Sr2ReO5 (space group C2/m, monoclinic); a learned potential, which relaxed it where DFT didn't; volume, as a learned potential alone relaxes it: 14.62 Å³ per atom; formation energy, as a learned potential alone relaxes it: -2.523 eV per atom; energy above rivals, as a learned potential alone relaxes it: 59 meV per atom
TcN4Cl2 (space group C2/m, monoclinic); r²SCAN+rVV10; net moment: 0.00 μB/atom
Li2BeF4 (space group R-3); DFT-HSE06; volume: 10.9 Å³/atom; vs experimental value: volume = 10.82 Å³/atom (diffraction)
rock-salt CaSe (space group Fm-3m); vdW-DF-cx; energy of formation: -2.10 eV/atom; vs experimental value: formation enthalpy = -1.91 eV/atom (298 K)
Hf2GeO6 (space group C2/c, monoclinic); DFT-PBE; volume: 11.2 Å³/atom
Li2GaAlTe4 (space group I-4, tetragonal); r²SCAN+rVV10; net moment: 0.00 μB/atom
Ni2CoGaSe4 (space group Cm, monoclinic); DFT-r2SCAN; net moment: 0.00 μB/atom
Sr3Mn2Ni4P6 (space group I4/mmm, tetragonal); DFT-r2SCAN; density: 4.95 g/cm³; energy above competing phases: -1 meV/atom; cohesive energy: 4.29 eV/atom; states at Fermi level: 0.41 per eV per atom
CsBiFe2O5 (space group P2/c, monoclinic); r²SCAN+U; calculated least direct gap: 3.03 eV
MgMn2(BO3)2 (space group P2_12_12, orthorhombic); r²SCAN+U; volume: 10.1 Å³/atom
As2O3 (space group Pna21); r²SCAN+D4; density: 3.98 g/cm³; vs experimental value: As2O3 (arsenolite, Fd-3m): density = 3.865 g/cm³ (X-ray density)
Ru2SiB2 (space group I4/mmm); DFT-r2SCAN; volume: 10.3 Å³/atom
BaMn4SiSb2 (space group P4/mmm, tetragonal); DFT-r2SCAN; net moment: 0.00 μB/atom
Y3BiSe6 (space group P2_1/m, monoclinic); r²SCAN+D4; volume: 25.3 Å³/atom
Mn5GeO8 (space group Imm2); DFT-r2SCAN; density: 5.10 g/cm³; energy above competing phases: 80 meV/atom; cohesive energy: 4.97 eV/atom; states at Fermi level: 0.28 per eV per atom
Mn7O12 (space group C2/m, monoclinic); DFT-r2SCAN; density: 4.63 g/cm³; energy above competing phases: 26 meV/atom; cohesive energy: 5.01 eV/atom
Be6As3P (space group P42/nmc); DFT-r2SCAN; volume: 14.4 Å³/atom
NiFeScO4 (space group Imma); DFT-PBE; largest atomic moment: 3.44 μB; magnetisation: 0.45 T; lead of parallel spins over the best other order: -233 meV per magnetic atom
Cu2HfS2Cl2 (space group P-3m1, trigonal); r²SCAN+rVV10; calculated band gap: 0.00 eV
CON2S2 (space group P-1, triclinic); r²SCAN+D4; density: 1.99 g/cm³; energy above competing phases: 383 meV/atom
beta-bismuth(III) fluoride; DFT-r2SCAN; density: 8.33 g/cm³; energy above competing phases: 21 meV/atom; cohesive energy: 3.82 eV/atom; vs experimental value: BiF3 (cubic D03 type, Fm-3m): density = 8.73 g/cm³; BiF3 (phase not stated): cohesive energy = 3.47 eV per atom (heats of formation)
Ca4MgO5 (space group Cm), no spin; r²SCAN+U; volume: 13.1 Å³/atom
CsMn2GaO6 (space group Cmcm, orthorhombic); r²SCAN+U; volume: 15.5 Å³/atom
ZnBe4O5 (space group P2_1, monoclinic), gap: HSE06, wavelength: 589, thickness: 500; DFT-r2SCAN; calculated Kane energy of the transition across the least direct gap: 2.67 eV
RbNa2Mo3As3 (space group P2_1/m, monoclinic), no spin; DFT-r2SCAN; energy of formation: -0.37 eV/atom
RbCoO2 (space group Ima2, orthorhombic); r²SCAN+U; density: 4.44 g/cm³; energy above competing phases: 16 meV/atom; vs experimental value: RbCoO2 (orthorhombic, Pbca): density = 4.46 g/cm³ (powder, directly measured, not X-ray density)
BeTiN2 (space group I-42d, tetragonal); r²SCANh; volume: 9.8 Å³/atom
LaBi3O4Te2 (space group P-1, triclinic); r²SCAN+D4; net moment: 0.00 μB/atom
LiB5S2 (space group I422, tetragonal); DFT-PBE; density: 2.22 g/cm³; cohesive energy: 5.18 eV/atom
S8O (cyclooctasulfur oxide) (space group Cmc2_1, orthorhombic); r²SCAN+D4; net moment: 0.00 μB/atom
B14Se5 (space group Cm, monoclinic); r²SCAN+rVV10; density: 3.70 g/cm³; energy above competing phases: 8 meV/atom; cohesive energy: 5.53 eV/atom
Cs3Sc2Br9 (space group R3m, rhombohedral); DFT-HSE06; calculated band gap: 4.22 eV